Calculated properties

[HSE] monoclinic In3Ga2AlN6 [Cm]: calculated width of the largest electronic gap close to EF = 1.801 eV, calculated ε(lowest unoccupied) − ε(highest occupied) = 1.801 eV
[GGA-PBEsol] tetragonal Ga4Al3As6Sb [I-4m2]: calculated width of the largest electronic gap close to EF = 0.671 eV, calculated ε(lowest unoccupied) − ε(highest occupied) = 0.671 eV
[HSE] orthorhombic MgBe4SSe4 [Imm2]: calculated width of the largest electronic gap close to EF = 3.404 eV, calculated ε(lowest unoccupied) − ε(highest occupied) = 3.404 eV
[DFT-LDA] trigonal HfZrS4 [P-3m1]: calculated width of the largest electronic gap close to EF = 0.751 eV, calculated ε(lowest unoccupied) − ε(highest occupied) = 0.751 eV
[HSE06@PBE] LiCaP [P31m]: calculated width of the largest electronic gap close to EF = 2.343 eV, calculated ε(lowest unoccupied) − ε(highest occupied) = 2.343 eV
[HSE] calcite-type GaBO3, Zn substitutional on B, 1 of 8 replaced: calculated width of the largest electronic gap close to EF = 4.438 eV, calculated ε(lowest unoccupied) − ε(highest occupied) = 0.000 eV, net magnetic moment of the simulation cell (spin only) = 1 μ_B, largest local magnetic moment (spin contribution) = 0.214 μ_B
[r²SCANh] rhombohedral Al4C3: calculated width of the largest electronic gap close to EF = 2.239 eV, calculated ε(lowest unoccupied) − ε(highest occupied) = 2.239 eV; vs measured: band gap 2.3 eV (single crystal, optical absorption)
[revTPSS] MgZnO2 [Pm], Cu substituting for Mg (site 3 of 3), 1 in 6: calculated width of the largest electronic gap close to EF = 0.661 eV, calculated ε(lowest unoccupied) − ε(highest occupied) = 0.194 eV; vs measured: MgZnO2 (alloy, P63mc): band gap 4.5 eV (film)
[GGA-PBE] MgZn5O6 [P31m]: calculated width of the largest electronic gap close to EF = 1.124 eV, calculated ε(lowest unoccupied) − ε(highest occupied) = 1.124 eV
[PW91] beta-SiC: calculated width of the largest electronic gap close to EF = 1.395 eV, calculated ε(lowest unoccupied) − ε(highest occupied) = 1.395 eV; vs measured: band gap 2.2 eV (β (cubic, diamond-type))
[PBEsol+U] orthorhombic MgCd2ZnTe4 [Amm2], Bi substitutional on Te (next to 2 Cd, 1 Mg and 1 Zn), 1 of 16 replaced (remark: doubtful: the moment doesn't fit the electron count, so bands are partly filled on this k-mesh): calculated width of the largest electronic gap close to EF = 0.568 eV, calculated ε(lowest unoccupied) − ε(highest occupied) = 0.000 eV
[HSE06@PBE] Cd3S2Se [P3m1], neutral S-on-Se antisite, 24-atom cell: calculated width of the largest electronic gap close to EF = 1.556 eV, calculated ε(lowest unoccupied) − ε(highest occupied) = 1.556 eV